Calculated properties

| compound | symmetry | system | measured | method | remark | atomic volume [A^3/atom] |
|---|---|---|---|---|---|---|
| fcc Rh | - | +2% biaxial strain parallel to (110) | unstrained Rh (Fm-3m): volume = 13.75 Å³/atom (diffraction) | AM05 | - | 13.8 |
| Sc3VN4 | P2/c | - | - | MACE-MPA-0 (machine-learned potential) | - | 10.6 |
| B4P3As | I-42m | -1% uniaxial strain along [001] | - | GFN1-xTB (tight binding) | - | 12.2 |
| Ag7Al3 | C2/m | - | - | DFT (r2SCAN) | - | 16.5 |
| FeCo3Si2 | C2/m | - | - | hybrid DFT (HSE06) | doubtful | 10.9 |
| B2 RuAl | - | - | volume = 13.39 Å³/atom (diffraction) | optB88-vdW | - | 13.7 |
| VS2H | R3m | uniaxially strained by +3% along [1-100] | - | r2SCAN+D3(BJ) | - | 13.2 |
| Nb8Cd | I4/mmm | - | - | hybrid DFT (HSE06) | - | 18.1 |
| Ca2NiAu3Ga4 | P-4m2 | - | - | MACE-MPA-0 (machine-learned potential) | - | 20.1 |
| Ge2Nb2O7 | C2/m | - | - | DFT (r2SCAN) | - | 15.8 |
| Sc5SiSeS3 | Cm | -1.2% biaxial strain parallel to (010) | - | DFT (PBEsol) | - | 17.7 |
| Ga4PAsSb2 | Amm2 | at 1 gigapascals | - | TPSS | - | 25.0 |
| Co2Zn2SnSi | Amm2 | - | - | DFT (PBEsol) | - | 15.0 |
| MgCN2 | R-3m | - | - | PET-OMat-S (machine-learned potential) | - | 11.2 |
| C2H6Zn | P21/c | - | - | HSE06+D3 | - | 10.0 |
| Mn3Sn2 | Pnma | - | - | DFT (r2SCAN) | doubtful | 18.5 |
| Cr4VSe8 | P-3m1 | - | - | SevenNet-l3i5 (machine-learned potential) | - | 20.6 |
| AlB2N2P | P3m1 | - | - | PET-MAD-S 1.6 (machine-learned potential) | - | 9.4 |
| Cd3S2Te | Cm | chemically ordered, P1 | - | Stillinger-Weber (force field) | - | 27.6 |
| H2CdF4 | C2/m | at 2.5 gigapascals | - | DFT (LDA) | - | 9.0 |
| Mo2TiPtSe8 | P2/m | at 2 gigapascals | - | GFN1-xTB (tight binding) | doubtful: it relaxed to a cell whose proportions differ from the given one's by over 8% | 19.4 |
| Co6Mg3Al2Si | Immm | at 3 gigapascals | - | DFT (r2SCAN) | - | 11.6 |
| InGa3As3Sb | R3m | - | - | MACE-MPA-0 (machine-learned potential) | - | 26.7 |
| Co4NiCu3 | R-3m | at 2.5 GPa | - | DFT (PBEsol) | - | 10.7 |